Calculated properties

PBE run on Bi2P2S3 in C2/m, no. 12 finished: computed band gap E_g = 0.00 eV
HSE06@PBE run on (010)-oriented ordered GeSe0.5Te0.5 surface in Cm, no. 8, 6.1 Å film finished: computed band gap E_g = 1.19 eV
HSE06@PBE run on GeAs2-type silicon diphosphide, freestanding sheet, 2 layers finished: computed band gap E_g = 2.06 eV [expt.: bulk SiP2 (Pbam): optical gap = 1.89 eV (300 K, optical absorption)]
GW (G0W0@PBEsol) run on ordered In0.5GaAl0.5O3 in R3, no. 146 finished: computed band gap E_g = 4.84 eV
LDA run on CdZnSe2 in R3m finished: computed band gap E_g = 0.55 eV [expt.: CdZnSe2 (alloy, F-43m): band gap = 2.1 eV (experimental value quoted from Adachi's 2009 compilation)]
PBE run on (11-20)-oriented Ca2NI surface in R-3m, no. 166, 7.5 Å film finished: computed band gap E_g = 1.34 eV
PBE run on CaCd2P2 in P-3m1, (11-20) surface, 4.3 Å film finished: computed band gap E_g = 1.14 eV [expt.: bulk CaCd2P2 (P-3m1): band gap = 1.58 eV (powder, photoluminescence)]
HSE06@PBE run on CsCdBr3 in P63/mmc, (10-10) surface, 13.2 Å film finished: computed band gap E_g = 4.17 eV [expt.: bulk CsCdBr3 (P63/mmc): optical gap = 4.1 eV (experimental value quoted from earlier work)]
PBEsol run on (110)-oriented full-Heusler Co2ZrGa surface in Fm-3m, no. 225, 6.3 Å film finished: computed band gap E_g = 0.00 eV
PBE+D3(BJ) run on (11-20)-oriented Au2AgSn surface in P-6m2, no. 187, 4.2 Å film finished: computed band gap E_g = 0.00 eV
HSE06 run on strontianite (strontium carbonate) in Pnma, no. 62, (001) surface, 12.7 Å film finished: computed band gap E_g = 4.93 eV
PBE run on (010)-oriented In3PAsSb surface in Cm, no. 8, 8.9 Å film finished: computed band gap E_g = 0.91 eV
LDA run on (10-10)-oriented MnPdGe surface in P-62m, no. 189, 10.0 Å film finished: computed band gap E_g = 0.00 eV
PBE0@PBE run on (100)-oriented ordered Ga0.4Al0.6P0.6As0.4 surface in Imm2, no. 44, 5.9 Å film finished: computed band gap E_g = 1.70 eV
HSE06 run on Ba2TiO4 (barium orthotitanate) in I4/mmm, no. 139, (001) surface, 6.7 Å film finished: computed band gap E_g = 3.18 eV
BLYP run on (110)-oriented vacancy-ordered double perovskite cesium hexabromoplatinate surface in Fm-3m, no. 225, 3.8 Å film finished: computed band gap E_g = 1.82 eV [expt.: bulk Cs2PtBr6 (Fm-3m): optical gap = 1.88 eV (powder)]
WC run on (001)-oriented WMo2 surface in Fmmm, no. 69, 13.3 Å film finished: computed band gap E_g = 0.00 eV
HSE06 run on ordered In0.6Ga0.4As0.6Sb0.4 in R3m, no. 160 finished: computed band gap E_g = 0.00 eV
PBEsol+D3(BJ) run on BiInSb4Te9 in Cm, no. 8, freestanding sheet, 2 layers finished: computed band gap E_g = 0.25 eV
PBEsol run on Ge2SiH, freestanding sheet finished: computed band gap E_g = 0.88 eV
PBEsol+D3(BJ) run on NaBiCl4 (sodium tetrachlorobismuthate), freestanding sheet finished: computed band gap E_g = 2.78 eV
PBEsol run on (11-20)-oriented Pb3CdS4 surface in R-3m, no. 166, 10.2 Å film finished: computed band gap E_g = 0.57 eV
AM05 run on orthorhombic MgSiN2 in Pna21, (100) surface, 13.2 Å film finished: computed band gap E_g = 2.34 eV [expt.: bulk MgSiN2 (Pna21): band gap = 5.6 eV (X-ray emission and absorption)]
HSE06@PBE run on LaLuO3 (lanthanum lutetium oxide) in P3m1, no. 156, (11-20) surface, 5.6 Å film finished: computed band gap E_g = 4.14 eV [expt.: bulk LaLuO3 (perovskite, Pnma): optical gap = 5.6 eV]
LDA run on defect chalcopyrite CdGa2Se4 in I-4 finished: computed band gap E_g = 1.30 eV [expt.: band gap = 2.32 eV (defect chalcopyrite, direct, unpolarized optical absorption)]
LDA run on (100)-oriented Co2NiSi6 surface in Immm, no. 71, 7.5 Å film finished: computed band gap E_g = 0.00 eV
HSE06@PBE run on GaTaO4 (gallium tantalate) in I41/amd, no. 141, (110) surface, 4.5 Å film finished: computed band gap E_g = 4.20 eV [expt.: bulk GaTaO4 (P2/c): band gap = 4.61 eV (powder, diffuse reflectance)]
PBE run on corundum-type In2O3 in R-3c finished: computed band gap E_g = 1.18 eV [expt.: optical gap = 3.7 eV (corundum (α))]
rev-vdW-DF2 run on rhombohedral Sb2Se3 in R-3m, sheet, 3 layers (remark: doubtful: the gap is so narrow that the bands may be crossed or inverted) finished: computed band gap E_g = 0.13 eV [expt.: bulk Sb2Se3 (Pnma): band gap = 1.2 eV (300 K)]
PBEsol0 run on (001)-oriented ordered Hf0.5Ti0.5O2 surface in P2/c, no. 13, 10.2 Å film finished: computed band gap E_g = 5.16 eV [expt.: Hf0.5Ti0.5O2 (orthorhombic, Pbcn): optical gap = 3.42 eV (film, as deposited, indirect allowed transition, XPS Hf:Ti 0.48:0.52, optical absorption)]
HSE06@PBE run on ordered W0.5Mo0.5O3 in Pm, no. 6, freestanding sheet, 2 layers finished: computed band gap E_g = 2.23 eV
HSE06@PBE run on InAl3As4 in Cm, (010) surface, 6.1 Å film finished: computed band gap E_g = 0.92 eV